DFT results

PBEsol+D3(BJ) predicts that an isolated sheet of Bi$_2$Sb$_4$Se$_3$Te$_6$ (#12) (2-layer slab) has a calculated band gap of 0.46 eV.

GGA-PBE predicts that a (010) slab of In$_2$Te$_2$S (#8) (8.5 Å slab) has a mean distance to the nearest neighbour of 2.613 Å, a distance between the film's outermost nuclei of 8.549 Å and a shortest distance between two atoms of 2.419 Å.

GGA-PBEsol predicts that SnS (#62) has a volume of 23.4 Å³/atom. In the lab, it shows a volume of 24.19 Å³/atom (diffraction).

GGA-PBEsol predicts that a (001) slab of CoCu$_3$ (#63) (5.3 Å slab) has a density of states within about 0.2 eV of the Fermi level of 0.915 states/eV per atom, a spin polarisation near the Fermi level of -64.85 % and a largest spin moment on one atom of 1.732 μB.

GGA-PBEsol gives HfZrTi$_2$O$_8$ (#5) a volume of 12.7 Å³/atom.

PBE+D3 predicts that the (110) surface of zinc-blende AlP (F-43m) (7.7 Å film) (remark: doubtful: it includes the strain energy of another functional's geometry) has a surface energy of 1.15 J/m2.

PBE0 predicts that the N$_{O}$ defect (site 5 of 6) in ZrTiSi$_2$O$_8$ (#6) (N doping level: 12.5%) (remark: doubtful) has a calculated widest gap near the Fermi level of 3.619 eV.

GGA-PBE gives BaCd$_3$O$_4$ (#221) a formation energy of -1.21 eV/atom.